## ordered CdS0.5Se0.5 in R-3m
PBE+D3(BJ) results
remark: doubtful
density of states within about 0.2 eV of the Fermi energy: 0.110 states/eV per atom

## Sn2GePb in P3m1
rev-vdW-DF2 results
density of states within about 0.2 eV of the Fermi energy: 0.214 states/eV per atom
average vF: 3.930 10⁵ m/s

## CoPtFe2 in I4/mmm, using the Fe2PtPd cell parameters
PBEsol results
density of states within about 0.2 eV of the Fermi energy: 1.046 states/eV per atom
average vF: 3.110 10⁵ m/s
spin polarisation near the Fermi level: -68.36 %
largest single-site spin moment (m_max): 2.805 μB
direction-averaged Drude plasma frequency: 5.746 eV
in-plane Drude plasma frequency: 5.891 eV

## BiY2P3 in P-6m2
PBE results
remark: doubtful
density of states within about 0.2 eV of the Fermi energy: 0.154 states/eV per atom

## CrTaN2 in Pmm2, using the TaWN2 cell parameters
r2SCAN results
density of states within about 0.2 eV of the Fermi energy: 0.509 states/eV per atom
average vF: 2.257 10⁵ m/s
spin polarisation near the Fermi level: 4.22 %
largest single-site spin moment (m_max): 2.097 μB

## B2 AlRu, uniaxial strain ∥ [001]: -2.4%
r2SCAN results
density of states within about 0.2 eV of the Fermi energy: 0.752 states/eV per atom
average vF: 5.779 10⁵ m/s

## NiAs-type MoN in P63/mmc
LDA results
density of states within about 0.2 eV of the Fermi energy: 0.761 states/eV per atom

## Ti3MoSi3Ge in Pm, -3% uniaxial strain along [100]
LDA results
density of states within about 0.2 eV of the Fermi energy: 0.605 states/eV per atom

## Nb3Ta2C2N3 in Amm2, +1.2% isotropic strain within the (001) plane
PBEsol results
density of states within about 0.2 eV of the Fermi energy: 0.496 states/eV per atom
energy difference ΔE with respect to the unstrained lattice: 6.831 meV/atom
mean in-plane stress (negative in compression): 8.362 GPa

## TaBaPO2 in P4/mmm
LDA results
density of states within about 0.2 eV of the Fermi energy: 0.206 states/eV per atom

## SiC in P63/mmc
PBEsol results
density of states within about 0.2 eV of the Fermi energy: 0.107 states/eV per atom

## Ag3Ta in Pm-3m
LDA results
density of states within about 0.2 eV of the Fermi energy: 1.769 states/eV per atom
average vF: 2.198 10⁵ m/s

## B2NP in P-3m1
vdW-DF-C09 results
density of states within about 0.2 eV of the Fermi energy: 0.097 states/eV per atom

## BaIr2B2 in I4/mmm
r2SCAN results
density of states within about 0.2 eV of the Fermi energy: 0.234 states/eV per atom

## ZnAuLa2 in P4/mmm
r2SCAN results
density of states within about 0.2 eV of the Fermi energy: 0.782 states/eV per atom
average vF: 3.793 10⁵ m/s

## GaIn2P2Sb in P3m1
r2SCAN results
density of states within about 0.2 eV of the Fermi energy: 0.070 states/eV per atom

## Na3SbAs2Cl2 in Fmm2, at 1.5 GPa
PBEsol results
density of states within about 0.2 eV of the Fermi energy: 0.370 states/eV per atom

## MnAs in F-43m
r2SCAN results
density of states within about 0.2 eV of the Fermi energy: 0.349 states/eV per atom
average vF: 7.911 10⁵ m/s
spin polarisation near the Fermi level: 100 %
largest single-site spin moment (m_max): 4.042 μB
measured: MnAs (P63/mmc): ordered moment = 3.3 μB (for Mn, 4 K, neutron diffraction)

## ScAuZn in Cmcm, on the lattice of ScPdZn
AM05 results
density of states within about 0.2 eV of the Fermi energy: 0.420 states/eV per atom

## Mn2CaSb2 in P-3m1, -2.4% isotropic strain within the (0001) plane
PBEsol results
remark: doubtful
density of states within about 0.2 eV of the Fermi energy: 0.392 states/eV per atom

## Sn4CuAu3 in C2/m, +1% isotropic strain within the (001) plane
r2SCAN results
density of states within about 0.2 eV of the Fermi energy: 0.319 states/eV per atom
energy difference ΔE with respect to the unstrained lattice: 1.417 meV/atom
mean in-plane stress (negative in compression): 1.129 GPa

## Ni2SiAl in P4/mmm, on the lattice of Ni2GaAl
LDA results
density of states within about 0.2 eV of the Fermi energy: 0.269 states/eV per atom
average vF: 7.969 10⁵ m/s
largest single-site spin moment (m_max): 0.000 μB

## CoNiGeSi in Pmc21, -1.5% uniaxial strain along [100]
r2SCAN results
density of states within about 0.2 eV of the Fermi energy: 0.340 states/eV per atom

## Ni2HfSi2 in I4/mmm, +2% [001] uniaxial strain, lateral dimensions fixed
r2SCAN results
density of states within about 0.2 eV of the Fermi energy: 0.518 states/eV per atom